DFT results

Calculations on NiCo$_{2}$Ti (space group P4/mmm) (+1.6% equibiaxial strain in (100), other strain components zero) with r2SCAN (remark: doubtful) yield a density of states within about 0.2 eV of the Fermi energy of 0.575 states/eV per atom, a Fermi velocity averaged over the Fermi surface of 2.968 10⁵ m/s, a spin polarisation near the Fermi level of -86.54 % and a highest spin magnetic moment among all atomic sites of 1.306 μ_B.

With PBEsol, we obtain for Fe4Ni (space group R-3m) (at 4.5 GPa) a density of states within about 0.2 eV of the Fermi energy of 1.520 states/eV per atom, a spin polarisation near the Fermi level of 3.49 % and a highest spin magnetic moment among all atomic sites of 2.026 μ_B.

Calculations on FeB-type LaSi with optB86b-vdW yield a density of states within about 0.2 eV of the Fermi energy of 0.922 states/eV per atom.

With r²SCAN+rVV10, we obtain for In$_{2}$AsN (space group P-4m2) (-3% equibiaxial strain in (001), other strain components zero) (remark: doubtful) a density of states within about 0.2 eV of the Fermi energy of 0.117 states/eV per atom.

Calculations on PdCo (space group Pm) (strained +6.75% in shear between [001] and [010]) with PBE yield a density of states within about 0.2 eV of the Fermi energy of 1.003 states/eV per atom, a spin polarisation near the Fermi level of -72.35 % and a highest spin magnetic moment among all atomic sites of 1.928 μ_B. As measured, unstrained PdCo (alloy, Fm-3m) has an ordered moment of 2 μB (for Co, neutron diffuse scattering).

With PBE, we obtain for ReZnS$_{4}$ (space group P2/m) (at 6 GPa) a density of states within about 0.2 eV of the Fermi energy of 0.456 states/eV per atom.

Calculations on NbO$_{2}$ (space group I4$_{1}$/amd) (+3% isotropic strain within the (001) plane) with PBE yield a density of states within about 0.2 eV of the Fermi energy of 0.337 states/eV per atom, a total energy per atom referenced to zero strain of 40.10 meV/atom and a mean in-plane stress (negative in compression) of 16.12 GPa.

With PBEsol, we obtain for ZrHfC$_{2}$ (space group R-3m) a density of states within about 0.2 eV of the Fermi energy of 0.152 states/eV per atom and a Fermi velocity averaged over the Fermi surface of 5.811 10⁵ m/s.

With r2SCAN, we obtain for face-centered cubic Au (at 4 GPa) a density of states within about 0.2 eV of the Fermi energy of 0.261 states/eV per atom, a Fermi velocity averaged over the Fermi surface of 14.46 10⁵ m/s, an orientationally averaged unscreened plasma frequency of 9.367 eV and a product of resistivity and electron mean free path, averaged over directions of 8.221 10⁻¹⁶ Ω m². Experimentally, Au (Fm-3m) at ambient pressure has a plasma energy of 9 eV.

With LDA, we obtain for Pd$_{2}$LaP$_{2}$ (space group I4/mmm) (with the lattice vectors of LaNi$_{2}$P$_{2}$) a density of states within about 0.2 eV of the Fermi energy of 0.283 states/eV per atom.

Calculations on TaMoS$_{4}$ (space group P-6m2) (with the lattice vectors of MoReS$_{4}$) with PBE+D3(BJ) yield a density of states within about 0.2 eV of the Fermi energy of 0.388 states/eV per atom.

With PBE, we obtain for NbZrPb$_{2}$O$_{6}$ (space group P4/mmm) (uniaxial [001] strain of -0.75%) a density of states within about 0.2 eV of the Fermi energy of 0.372 states/eV per atom and a uniaxial normal stress (compression negative) of -1.825 GPa.

Calculations on LuRu3C (space group Pm-3m) with PBEsol yield a density of states within about 0.2 eV of the Fermi energy of 0.724 states/eV per atom.

With PBEsol, we obtain for Heusler SnCo$_{2}$Ti (remark: doubtful) a density of states within about 0.2 eV of the Fermi energy of 0.395 states/eV per atom.

With r2SCAN, we obtain for ThZn2 (space group P6/mmm) (+1.2% shear strain between [1-100] and [11-20]) a density of states within about 0.2 eV of the Fermi energy of 1.052 states/eV per atom, a total energy per atom referenced to zero strain of 0.522 meV/atom and a shear stress component of 0.640 GPa.

With revPBE, we obtain for PtScMgSi (space group P6$_{3}$mc) (uniaxial [1-100] strain of -3%) a density of states within about 0.2 eV of the Fermi energy of 0.333 states/eV per atom.

Calculations on MoTaSe$_{2}$Te$_{2}$ (space group P-6m2) with LDA+SOC yield a density of states within about 0.2 eV of the Fermi energy of 0.524 states/eV per atom.

With PBE+D3(BJ), we obtain for Sn$_{3}$C$_{2}$Ge (space group I-4m2) (uniaxial [110] strain of -1%) (remark: doubtful) a density of states within about 0.2 eV of the Fermi energy of 0.117 states/eV per atom.

Calculations on AlNi (space group R-3m) (starting from the CuPt-type structure) with LDA yield a density of states within about 0.2 eV of the Fermi energy of 0.400 states/eV per atom and a Fermi velocity averaged over the Fermi surface of 6.285 10⁵ m/s.

With RPBE, we obtain for NiAl2 (space group Immm) a density of states within about 0.2 eV of the Fermi energy of 0.274 states/eV per atom and a Fermi velocity averaged over the Fermi surface of 7.599 10⁵ m/s.

Calculations on Ti2IrPtSi4 (space group Pm) (+1% uniaxial strain along [010]) with PBE yield a density of states within about 0.2 eV of the Fermi energy of 0.469 states/eV per atom, a total energy per atom referenced to zero strain of 0.602 meV/atom and a uniaxial normal stress (compression negative) of 1.228 GPa.

Calculations on ScGe$_{2}$InTe$_{5}$ (space group P3m1) with LDA (remark: doubtful) yield a density of states within about 0.2 eV of the Fermi energy of 0.162 states/eV per atom.

Calculations on CoCu (space group P-6m2) with PBE (remark: doubtful) yield a density of states within about 0.2 eV of the Fermi energy of 0.979 states/eV per atom, an orientationally averaged unscreened plasma frequency of 6.375 eV and an intraband plasma energy for polarisation parallel to the c axis of 5.571 eV.

With RPBE, we obtain for Cs2HfVBr6 (space group P-3m1) a density of states within about 0.2 eV of the Fermi energy of 0.788 states/eV per atom, a spin polarisation near the Fermi level of -23.26 % and a highest spin magnetic moment among all atomic sites of 2.736 μ_B.

Calculations on TaSe2 (space group P63/mmc) (+0.75% biaxial strain in the (0001) plane) with LDA yield a density of states within about 0.2 eV of the Fermi energy of 0.836 states/eV per atom.

With r2SCAN, we obtain for NbWO$_{4}$ (space group Cmmm) a density of states within about 0.2 eV of the Fermi energy of 0.467 states/eV per atom.

With PBE+D3(BJ), we obtain for Se (space group Pm-3m) a density of states within about 0.2 eV of the Fermi energy of 0.502 states/eV per atom and a Fermi velocity averaged over the Fermi surface of 15.70 10⁵ m/s.

With PBE, we obtain for BiAlPd$_{4}$Y$_{4}$ (space group P4/m) (under uniaxial strain of +3% in the [100] direction, other dimensions fixed) a density of states within about 0.2 eV of the Fermi energy of 0.593 states/eV per atom and a uniaxial normal stress (compression negative) of 3.329 GPa.

Calculations on SbB3N4 (space group Pmm2) with GFN1-xTB (tight binding) yield a density of states within about 0.2 eV of the Fermi energy of 0.318 states/eV per atom.

Calculations on TiZrSi$_{4}$ (space group F222) (-1.6% isotropic strain within the (010) plane) with PBEsol yield a density of states within about 0.2 eV of the Fermi energy of 0.344 states/eV per atom, a total energy per atom referenced to zero strain of 11.20 meV/atom and a mean in-plane stress (negative in compression) of -7.310 GPa.

With PBEsol, we obtain for nickeline (NiAs) a density of states within about 0.2 eV of the Fermi energy of 0.549 states/eV per atom, a Fermi velocity averaged over the Fermi surface of 5.812 10⁵ m/s and a melting temperature of 1182 K. In experiments on NiAs (P63/mmc), the melting point is 967 °C (hexagonal).

With r2SCAN, we obtain for Nb$_{2}$TaTiN$_{4}$ (space group P4/mmm) (at 6 GPa) a density of states within about 0.2 eV of the Fermi energy of 0.421 states/eV per atom.